Calculated properties

Within DFT-r2SCAN, CuTi2 [Fd-3m, No. 227] (remark: doubtful: it includes the strain energy of another functional's geometry) is found to have a formation energy per atom of -0.06 eV/atom. In experiments on CuTi2 (I4/mmm), the formation enthalpy is -24.6 kJ/mol (calorimetry). Within DFT-PBEsol, CrW2CN2 [I4/mmm] is found to have a formation energy per atom of -0.14 eV/atom. C12H18Cd2Cl4N6Te2 [P-1, No. 2] was studied in vdW-DF3-opt2 (remark: doubtful: it includes the strain energy of another functional's geometry), where its formation energy per atom equals -0.20 eV/atom. Co4HgSc3 [R-3m, No. 166] was studied in DFT-PBEsol, where its formation energy per atom equals -0.22 eV/atom. Within DFT-PBEsol, CuMg3O4 [R-3m] is found to have a formation energy per atom of -2.15 eV/atom. Within AM05, HgTe [P63/mmc] (remark: doubtful: it relaxed to a cell whose proportions differ from the given one's by over 8%) is found to have a formation energy per atom of -0.03 eV/atom. Experiment gives HgTe (F-43m) a formation enthalpy of -33.9 kJ/mol (298 K). GeSbScSe4 [R3m, No. 160] was studied in PET-OMAD-S (machine-learned potential) (remark: doubtful: it includes the strain energy of another functional's geometry), where its formation energy per atom equals -0.73 eV/atom. GaLiSe4Sn [Aem2, No. 39] was studied in TPSS (remark: doubtful: it includes the strain energy of another functional's geometry), where its formation energy per atom equals -0.65 eV/atom. Au2InSb3 [Imm2, No. 44] was studied in DFT-PBEsol, where its formation energy per atom equals 0.00 eV/atom. Within DFT-r2SCAN, AuI6Na [P-1, No. 2] is found to have a formation energy per atom of -0.59 eV/atom. AsBZr2 [Cmcm, No. 63] was studied in PET-OMAD-S (machine-learned potential), where its formation energy per atom equals -0.85 eV/atom. FeB-type hafnium monosilicide [Pnma, No. 62] was studied in DFT (LDA), where its formation energy per atom equals -0.90 eV/atom. In the lab, it shows a formation enthalpy of -142 kJ/mol (298 K). Within DFT (LDA), Sb2Se6Sn3 [P-31m, No. 162] (remark: doubtful: it includes the strain energy of another functional's geometry) is found to have a formation energy per atom of -0.29 eV/atom. Within DFT-HSE06, AsCa3Cd2P3 [Cm, No. 8] is found to have a formation energy per atom of -0.85 eV/atom. Within RPA@r2SCAN, Al2B3N5 [I-4m2, No. 119] is found to have a formation energy per atom of -1.13 eV/atom. C7H8N4Te [P21, No. 4] was studied in rVV10 (remark: doubtful: the cell isn't fully relaxed), where its formation energy per atom equals -0.01 eV/atom. S6Sn2Ti [P-31m, No. 162] was studied in DFT (LDA) (remark: doubtful: it includes the strain energy of another functional's geometry), where its formation energy per atom equals -0.74 eV/atom. Al4Ir5Mn [P4/mmm, No. 123] was studied in MACE-MPA-0 (machine-learned potential), where its formation energy per atom equals -0.81 eV/atom. Within DFT-HSE06, LuFeSi [Pnma] (remark: doubtful: a missing or small moment may come from starting with too little spin, or none) is found to have a formation energy per atom of -0.15 eV/atom. Within PET-OMAD-S (machine-learned potential), CdHgMgSe3 [P3m1, No. 156] is found to have a formation energy per atom of -0.65 eV/atom. Within RPA@r2SCAN, LiCN [Pmmn] (remark: doubtful: it includes the strain energy of another functional's geometry) is found to have a formation energy per atom of -0.34 eV/atom. In experiments on LiCN (Pnma), the formation enthalpy is -121 kJ/mol. NaS4U [R-3m, No. 166] was studied in DFT-PBEsol, where its formation energy per atom equals -0.87 eV/atom. Within rev-vdW-DF2, Ge3SSe2Te3 [P3m1, No. 156] is found to have a formation energy per atom of -0.04 eV/atom. Within DFT-r2SCAN, AuBaGaZn2 [I4mm, No. 107] is found to have a formation energy per atom of -0.46 eV/atom.